DFT (r2SCAN) run on trigonal ZrCoZn in #157, Mn replacing Co (9-fold site), 1-in-9 replacement finished: lattice parameter a = 6.883 angstrom, cell length c = 3.336 angstrom, average distance from the dopant site to its 9 nearest neighbors = 2.649 angstrom, relative change in volume per atom = 0.275 %
hybrid DFT (HSE06) run on Sr9Sn3O2 in P-3m1, Ca substituting for Sr (14-fold site), 11.1% Ca finished: lattice parameter a = 7.349 angstrom, cell length c = 9.009 angstrom, average distance from the dopant site to its 2 nearest neighbors = 2.440 angstrom, relative change in volume per atom = -1.951 %
DFT (r2SCAN) run on rhombohedral Tl₂Cr₂PbO₈ in #166, Ge replacing Cr, 1-in-4 replacement finished: lattice parameter a = 5.723 angstrom, cell length c = 22.11 angstrom, average distance from the dopant site to its 4 nearest neighbors = 1.754 angstrom, relative change in volume per atom = 0.917 %
DFT (r2SCAN) run on Sc5Ti3N8 in R-3m, In substituting for Sc (site 3 of 3), 1 in 10 finished: lattice parameter a = 6.208 angstrom, cell length c = 15.30 angstrom, average distance from the dopant site to its 6 nearest neighbors = 2.276 angstrom, relative change in volume per atom = 0.935 %
DFT (r2SCAN) run on monoclinic Ba₂ZnAsSb in #11 finished: lattice parameter a = 7.892 angstrom, length of lattice vector b = 4.635 angstrom, cell length c = 10.08 angstrom
DFT (r2SCAN) run on CuAl2-type iron digermanide, Sb replacing Ge, 1-in-16 replacement finished: lattice parameter a = 5.982 angstrom, cell length c = 4.950 angstrom, average distance from the dopant site to its 15 nearest neighbors = 2.979 angstrom, relative change in volume per atom = 2.603 %
DFT (r2SCAN) run on A15 trimolybdenum silicide, Ir replacing Mo, 1-in-24 replacement finished: lattice parameter a = 4.883 angstrom, average distance from the dopant site to its 14 nearest neighbors = 2.843 angstrom, relative change in volume per atom = -0.107 %
DFT-PBEsol run on Li2TiF6 in P-31m finished: lattice parameter a = 4.886 angstrom, cell length c = 4.432 angstrom [lab value: a = 4.88, c = 4.55 Å (Li2ZrF6 type, high-pressure phase)]
DFT (r2SCAN) run on stannite copper zinc germanium selenide, Sn replacing Cu, 1-in-8 replacement finished: lattice parameter a = 5.655 angstrom, cell length c = 11.45 angstrom, average distance from the dopant site to its 4 nearest neighbors = 2.810 angstrom, relative change in volume per atom = 5.174 %
DFT (r2SCAN) run on tetragonal Sc₅PdGa₄ in #123 finished: lattice parameter a = 3.352 angstrom, cell length c = 16.49 angstrom, crystal density = 5.469 g cm⁻³, nearest-neighbor distance averaged over all atoms = 2.883 angstrom, minimum nearest-neighbour distance = 2.854 angstrom
hybrid DFT (HSE06) run on gallium selenide (GaSe), S replacing Se (site 1 of 3) in a sheet, 1-in-18 replacement finished: lattice parameter a = 3.762 angstrom, length of lattice vector b = 22.26 angstrom, vertical distance between the top and bottom atoms = 5.254 angstrom, average distance from the dopant site to its 3 nearest neighbors = 2.356 angstrom, areal strain based on area per atom = -0.368 %
DFT (r2SCAN) run on monoclinic Ca₂VO₃ in #12 finished: lattice parameter a = 5.649 angstrom, length of lattice vector b = 3.295 angstrom, cell length c = 7.862 angstrom
DFT (r2SCAN) run on triclinic In₂Ga₂P₃As in #1, Al replacing Ga (site 3 of 4), 1-in-8 replacement finished: lattice parameter a = 4.039 angstrom, length of lattice vector b = 6.998 angstrom, cell length c = 13.96 angstrom, average distance from the dopant site to its 4 nearest neighbors = 2.427 angstrom, relative change in volume per atom = 0.037 %
r2SCAN+D3(BJ) run on monoclinic InGa₅Se₅S in #8 finished: lattice parameter a = 16.25 angstrom, length of lattice vector b = 3.772 angstrom, cell length c = 11.87 angstrom
r2SCAN+D3(BJ) run on TaW3S2Se6 in P-6m2, Sb substituting for Se (site 2 of 3), 4.17% Sb finished: lattice parameter a = 3.310 angstrom, cell length c = 25.75 angstrom, average distance from the dopant site to its 3 nearest neighbors = 2.746 angstrom, relative change in volume per atom = 0.584 %
r2SCAN+D3(BJ) run on trigonal Na₂H₆PtO₆ in #147 finished: lattice parameter a = 5.758 angstrom, cell length c = 4.544 angstrom [lab value: a = 5.831, c = 4.755 Å (diffraction)]
DFT (r2SCAN) run on cubic Mn₃Co₈Si₅ in #221, Re replacing Mn, 1-in-6 replacement finished: lattice parameter a = 5.603 angstrom, average distance from the dopant site to its 8 nearest neighbors = 2.460 angstrom, relative change in volume per atom = 1.706 %
DFT (r2SCAN) run on tetragonal La₈GeSe₇ in #139 finished: lattice parameter a = 8.675 angstrom, cell length c = 12.27 angstrom
DFT (r2SCAN) run on trigonal Au₂Zn₃ in #164, Ni replacing Au, 1-in-18 replacement finished: lattice parameter a = 4.306 angstrom, cell length c = 5.277 angstrom, average distance from the dopant site to its 11 nearest neighbors = 2.613 angstrom, relative change in volume per atom = -1.165 %
DFT (r2SCAN) run on monoclinic FeCo₇Pt₈ in #12, Ru replacing Co (site 4 of 4), 1-in-21 replacement finished: lattice parameter a = 8.395 angstrom, length of lattice vector b = 3.806 angstrom, cell length c = 13.64 angstrom, average distance from the dopant site to its 12 nearest neighbors = 2.688 angstrom, relative change in volume per atom = 0.827 %
DFT (r2SCAN) run on orthorhombic IrPtSi₄ in #70, Al replacing Si, 1-in-16 replacement finished: lattice parameter a = 8.078 angstrom, length of lattice vector b = 8.095 angstrom, cell length c = 11.45 angstrom, average distance from the dopant site to its 10 nearest neighbors = 2.712 angstrom, relative change in volume per atom = 0.223 %
DFT (r2SCAN) run on CaPt2In in P63/mmc finished: lattice parameter a = 4.566 angstrom, cell length c = 9.010 angstrom, crystal density = 11.13 g cm⁻³, nearest-neighbor distance averaged over all atoms = 2.817 angstrom, minimum nearest-neighbour distance = 2.749 angstrom
DFT (r2SCAN) run on Au2In3Sb in P-4m2, Ga substituting for Au, 1 in 8 finished: lattice parameter a = 4.712 angstrom, cell length c = 6.659 angstrom, average distance from the dopant site to its 8 nearest neighbors = 2.912 angstrom, relative change in volume per atom = 0.678 %
rev-vdW-DF2 run on Ac2GeI2 in R-3m, As substituting for Ge, 1 in 7 finished: lattice parameter a = 4.614 angstrom, cell length c = 32.95 angstrom, average distance from the dopant site to its 6 nearest neighbors = 3.201 angstrom, relative change in volume per atom = -0.723 %
DFT (r2SCAN) run on hexagonal YH₂Cl in #191 finished: lattice parameter a = 3.835 angstrom, cell length c = 5.263 angstrom
DFT (r2SCAN) run on tetragonal TaNb₁₄Rh in #123 finished: lattice parameter a = 6.563 angstrom, cell length c = 6.553 angstrom
DFT-PBEsol run on trigonal RuCo₇Ni₄ in #156, Ag replacing Ni (site 4 of 4), Ag doping level: 8.33% finished: lattice parameter a = 2.502 angstrom, cell length c = 24.04 angstrom, average distance from the dopant site to its 12 nearest neighbors = 2.536 angstrom, relative change in volume per atom = 1.559 %
r2SCAN+D3(BJ) run on W5S7Se3 in Cm, Te substituting for Se (site 3 of 3), 1 in 9 finished: lattice parameter a = 12.87 angstrom, length of lattice vector b = 3.215 angstrom, cell length c = 14.57 angstrom, average distance from the dopant site to its 3 nearest neighbors = 2.700 angstrom, relative change in volume per atom = 1.219 %
DFT (r2SCAN) run on Pt3Bi2Se2 in I213, Sn substituting for Pt, 1 in 12 finished: lattice parameter a = 8.693 angstrom, average distance from the dopant site to its 2 nearest neighbors = 2.768 angstrom, relative change in volume per atom = 3.005 %
DFT (r2SCAN) run on hexagonal MgMn₅Se₆ in #189 finished: lattice parameter a = 7.769 angstrom, cell length c = 5.599 angstrom, crystal density = 4.384 g cm⁻³, nearest-neighbor distance averaged over all atoms = 2.589 angstrom, mean Mn–neighbor distance (5 nearest neighbors) = 2.673 angstrom
hybrid DFT (HSE06) run on orthorhombic SrPb₄Se₅ in #71 finished: lattice parameter a = 4.380 angstrom, length of lattice vector b = 6.184 angstrom, cell length c = 21.92 angstrom, crystal density = 7.335 g cm⁻³, nearest-neighbor distance averaged over all atoms = 3.089 angstrom, mean Se–neighbor distance (6 nearest neighbors) = 3.096 angstrom
DFT-PBEsol run on rhombohedral Cr₄SbSe₈ in #166, Te replacing Se (3-fold site), 1-in-16 replacement finished: lattice parameter a = 7.171 angstrom, cell length c = 19.73 angstrom, average distance from the dopant site to its 3 nearest neighbors = 2.720 angstrom, relative change in volume per atom = 0.431 %